First-principles data

Formula  Space group  Functional  Remark  Bulk modulus [GPa]  experimental value
YScO4  Cm  DFT (PBEsol)  -  170  -
CaMg2CdTe2Se2  I4/mmm, No. 139  PET-MAD-S 1.6 (machine-learned potential)  -  52  -
TiNb7Al4C4  P3m1, No. 156  DFT (PBEsol)  -  177  -
Ag5RhCo6Al4  Fmm2, No. 42  PET-OMat-S (machine-learned potential)  -  128  -
magnesium sulphide (MgS)  P4_2/mnm, No. 136  PET-MAD-S 1.6+D3(BJ) (machine-learned potential)  -  54  MgS (Fm-3m): bulk modulus 78.9 GPa (powder, high-pressure equation of state)
ordered Ga0.875Al0.125P0.5As0.5  R3m, No. 160  PET-OMat-S (machine-learned potential)  -  67  -
Ni2AuCu8  C2/m  EAM (force field)  -  112  -
PdAu4Ag3  I4/mmm, No. 139  PET-OMat-S (machine-learned potential)  -  117  -
InSnSb  R3m, No. 160  PET-MAD-S 1.6 (machine-learned potential)  -  29  -
CsSrCaO6I  R3, No. 146  SevenNet-0 (machine-learned potential)  -  64  -
V3IrRh  Cmmm, No. 65  MACE-MPA-0 (machine-learned potential)  -  196  -
HfMoS2TeSe  Imm2, No. 44  PET-MAD-S 1.6 (machine-learned potential)  -  45  -
ordered LaCr2Si1.5Ge0.5C  I4mm, No. 107  MACE-MPA-0 (machine-learned potential)  -  136  -
CaYCu2Ge2  P-3m1  DFT (PBEsol)  -  73  -
SnGe4Si  I-4m2, No. 119  DFT (PBEsol)  -  65  -
MnCo4Ni4  I4/mmm, No. 139  PET-OMat-S (machine-learned potential)  -  164  -
ordered In0.5Al1.5NAs  P3m1, No. 156  PET-OMat-S (machine-learned potential)  -  89  -
TiRh2Fe  C2/m, No. 12  r2SCAN meta-GGA  doubtful: it relaxed to a cell whose proportions differ from the given one's by over 8%  212  -
MnFeIr4Ga8  C2/m, No. 12  PET-OMat-S (machine-learned potential)  -  142  -
ZrNbIr10  C2/m, No. 12  HSE06 hybrid DFT  -  339  -
TaV2Si6  C222, No. 21  PET-OMAD-S (machine-learned potential)  -  177  -
ordered Cd0.25Hg0.25Zn0.5Te  I-4, No. 82  DFT (PBEsol)  -  46  -
MgBe2Te3  Cc, No. 9  DFT (PBEsol)  -  50  -
CsKMg2SbAs  Imm2  r2SCAN meta-GGA  -  19  -